Calculated properties

crystal & space group & case & theory & remark & result & experiment \\
\hline
C2H9N11O8 & C2/c, No. 15 & - & rVV10 & - & volume 9.1 Å³/atom & volume = 9.33 Å³/atom (200 K, diffraction) \\
Mg3Tm & Pm-3m, No. 221 & - & SevenNet-l3i5 (machine-learned potential) & - & formation energy -0.03 eV/atom & - \\
AlScBaO4 & Imma, No. 74 & - & PBEsol & - & hole mass (harmonic mean over directions) 1.169 m_e & - \\
Hg5S3Se2 & Cm, No. 8 & - & PBEsol & - & volume 26.8 Å³/atom & - \\
LuMn2Sn2 & I4/mmm & - & PET-OMat-S (machine-learned potential) & not the ground state & bulk modulus 62 GPa & - \\
Na5BiO5 & C2/m & - & r2SCAN & doubtful & hole mass (harmonic mean over directions) 3.921 m_e & - \\
stannite-type CdCu2GeTe4 & - & +3% [110]/[001] shear strain & LDA & - & energy relative to the unstrained cell 2.299 meV/atom; shear stress 0.923 GPa & - \\
LaFePdSb2 & P4/nmm & - & PBEsol & - & volume 20.6 Å³/atom & - \\
NiPtSi2 & Pm, No. 6 & (001)-plane biaxial strain: +1.6%, cell clamped out of plane & r2SCAN & - & calculated band gap 0.00 eV & - \\
BaCu3O4 & Cmmm & - & PBEsol & - & density of states within about 0.2 eV of the Fermi level 0.338 states/eV per atom; spin polarisation near the Fermi level 1.70 % & - \\
cubic MnKCl3 & - & - & LDA & doubtful & electron effective mass 3.06 m_e & - \\
Al7Ti & Fm-3m, No. 225 & - & r2SCAN & - & lattice constant a 7.979 Å; density 3.096 g/cm³; mean distance to the nearest neighbour 2.821 Å & - \\
Au3Co2Ti3 & P-62m, No. 189 & +1.12% [11-20]/[0001] shear strain & PBEsol & - & density of states within about 0.2 eV of the Fermi level 0.760 states/eV per atom; energy relative to the unstrained cell 0.354 meV/atom; shear stress 0.701 GPa & - \\
SrCaMg2Zn2Ge4 & C222 & +2% uniaxial strain along [001], other dimensions held & r2SCAN & - & calculated band gap 0.00 eV & - \\
TaRuNiPt & Pmmm & - & r2SCAN & - & volume 14.1 Å³/atom & - \\
GaInMn2 & P4/mmm, No. 123 & - & PBEsol & - & formation energy 0.09 eV/atom & - \\